First-principles data

crystal, symmetry, case, functional, result, observed
monoclinic BiGe2Se3, C2/m, -, r²SCAN+rVV10, formation energy -0.1 eV per atom, -
hexagonal Nb2S6W, P-6m2, -, r²SCAN+D3(BJ), density 5.374 g/cm³; mean distance to the nearest neighbour 2.446 Å; lattice constant a 3.274 Å; lattice constant c 18.71 Å; mean distance from the Nb site to its 6 nearest neighbours 2.456 Å, -
HfN, P63/mmc, -0.75% uniaxial strain along [0001], DFT-r2SCAN, calculated band gap 0.0 eV, "unstrained HfN (Fm-3m): band gap 0 eV (a metal, no gap)"
rhombohedral Al3As2InSb2, R3m, -1.5% isotropic strain within the (0001) plane, DFT-r2SCAN, volume 27 Å³ per atom, -
tetragonal As3GaIn3P, P4/mmm, -2.4% isotropic strain within the (001) plane, DFT-PBEsol, "density of states within about 0.2 eV of the Fermi level 0.508 states/eV per atom; energy relative to the unstrained cell 15.04 meV/atom; mean in-plane stress, positive in tension -4.832 GPa", -
tetragonal FeSc2Si2, P4/mbm, -, DFT-PBEsol, volume 16 Å³ per atom, -
hexagonal Co3GeTi2, P63/mmc, -, DFT-PBEsol, volume 12 Å³ per atom, -
tetragonal Fe5Ge3, I4/mcm, -, WC, density of states within about 0.4 eV of the Fermi level 0.901 states/eV per atom; spin polarisation near the Fermi level -50.56 %; largest spin moment on one atom 2.086 μB, "Fe5Ge3 (B8_2, P63/mmc): ordered moment 1.3 μB (for Fe, 0 K, 2a site)"